DFT (LDA) run on rock-salt VC finished: density = 6.099 g/cm³, mean distance to the nearest neighbour = 2.046 Å, lattice constant a = 4.093 Å, mean distance from the V site to its 6 nearest neighbours = 2.046 Å; vs observed: density 5.81 g/cm³ (NaCl type, theoretical density), a = 4.182 Å (293 K)
GFN1-xTB (tight binding) run on WMoS3Se (space group Cm) (remark: doubtful: it relaxed to a cell whose proportions differ from the given one's by over 8%) finished: calculated band gap = 1.1 eV
PW91 run on ZrRuN2 (space group R-3m) finished: calculated smallest direct gap = 0.673 eV
DFT-PBEsol run on CaIn2Si2 (space group P4mm), +2% biaxial strain in the (001) plane finished: volume = 28 Å³ per atom
DFT-PBEsol run on fct FePt (remark: without LO-TO splitting) finished: highest zone-center phonon = 239 cm⁻¹
DFT-PBEsol run on B2NP (space group Cm), -1.5% biaxial strain in the (001) plane finished: hole mass (harmonic mean over directions) = 0.382 m_e, energy relative to the unstrained cell = 6.719 meV/atom, mean in-plane stress, positive in tension = -8.283 GPa
DFT-PBE run on Al2InGaO6 (space group P-6m2) finished: density = 4.944 g/cm³, mean distance to the nearest neighbour = 1.994 Å, lattice constant a = 3.279 Å, lattice constant c = 12.07 Å, mean distance from the Al site to its 6 nearest neighbours = 2.089 Å
DFT-PBE run on NbWTe4, 2D sheet, +0.75% uniaxial strain in its plane, at right angles to a shortest lattice vector finished: work function = 4.9 eV
PET-MAD-S 1.6+D3(BJ) (machine-learned potential) run on trigonal Se (space group P3221) (remark: doubtful: it relaxed to a cell whose proportions differ from the given one's by over 8%) finished: volume = 28 Å³ per atom; vs observed: volume 27.10 Å³/atom (diffraction)
PET-OMAD-S (machine-learned potential) run on Zn7SSe6 (space group Imm2), +1.2% uniaxial strain along [100] finished: volume = 22 Å³ per atom
PBE+D2 run on MgZnO2 (space group P3m1) (remark: doubtful: it includes the strain energy of another functional's geometry) finished: energy relative to the Cm structure = 1.76 meV/atom
rev-vdW-DF2 run on ZrV4C3 (space group P63/mmc), at 5 GPa finished: calculated band gap = 0.0 eV